DFT results

With DFT (r2SCAN), we obtain for Mg5Pt2 in Ibam a heat of formation of -0.67 eV per atom.
With B3LYP, we obtain for Nb9As4S8 in P-62m a theoretical E_gap of 0.00 eV.
With hybrid DFT (HSE06), we obtain for Rb4NaVWO4F8 in P2_1/m a theoretical direct band gap of 4.72 eV and a theoretical Eg^SOC of 4.65 eV.
Calculations on La3AuN in Pnma with DFT (r2SCAN) yield a heat of formation of -1.03 eV per atom.
With DFT (r2SCAN), we obtain for interstitial O in Hf5Sn4 in P63/mcm an E_bind (single O interstitial) of 3.07 eV, a volume change on inserting one O atom of 13.2 Å³ and a Δμ_tot of the cell upon incorporation of a single O atom of 0.00 Bohr magnetons.
Calculations on RbHf2Ti3C4O2 in P-3m1 with DFT (r2SCAN) yield a percentage area of the main crystallographic form in the equilibrium habit of 79 %, an elongation of the crystal's equilibrium form of 1, an ECS sphericity of 0.50 and a formation energy of a 5 nm nanoparticle of -1.473 eV per atom.
With RPBE, we obtain for a CeNiRhAs2(112) slab in P4/nmm an adsorption energy of atomic oxygen at the GGA-RPBE level of -0.37 eV, a RPBE-calculated adsorption energy E_ads for CO of -1.38 eV and an E_ads(O) − E_ads(CO) (RPBE) of 1.02 eV.
With DFT (r2SCAN), we obtain for In8V7O28(NO4) in Cmm2 a magnetic moment per atom of 0.00 μB/atom.
With DFT (r2SCAN), we obtain for RbGaSi2S6 in P1 a bulk modulus B0 of 27 GPa.
Calculations on Sr6Zn3Ga2Sn2Se16 in I2_13 with a learned potential, on slabs that it relaxed and DFT didn't yield an area-weighted surface energy of the Wulff shape (MLIP-relaxed slabs, no DFT relaxation) of 0.60 J/m², a percentage area of the dominant form in the equilibrium habit, from slabs optimised with a machine-learned interatomic potential and not DFT of 46 %, a Wulff shape flatness (MLIP-relaxed slabs, no DFT relaxation) of 1, an equilibrium morphology elongation (slabs optimised with an ML potential, not with DFT) of 1 and an ECS sphericity from MLFF-relaxed slabs without DFT relaxation of 0.95.
With DFT (r2SCAN), we obtain for the (11-1) surface of Sr12GdBi10Cu12ScS36 in Pm (remark: perhaps lowered by a distortion) a γ_surf of 0.50 J/m².
With DFT (r2SCAN), we obtain for a ReOs3Ir3(21-30) slab in P6_3/m an electron work function of 5.22 eV.
Calculations on a Cr3Pt2N2(0001) slab in P-3m1 with DFT (r2SCAN) yield a γ_surf of 1.24 J/m².
Calculations on Ca4As2O in I-42d with r2SCAN+rVV10 yield a magnetic moment per atom of 0.00 μB/atom.
With DFT (r2SCAN), we obtain for SrCaSn in Pnma a cell volume per atom of 35.0 Å³ per atom. As measured, it has a volume of 35.12 Å³/atom (diffraction).
Calculations on cubic lanthanum aluminum oxide with hybrid DFT (HSE06) yield a theoretical direct band gap of 5.03 eV, a density of 6.59 g/cm³ and an energy relative to competing phases of -40 meV/atom. Experiment gives LaAlO3 (perovskite, R-3c) a band gap of 5.6 eV. Experiment gives LaAlO3 (rhombohedral perovskite, R-3c) a density of 6.51 g/cm³.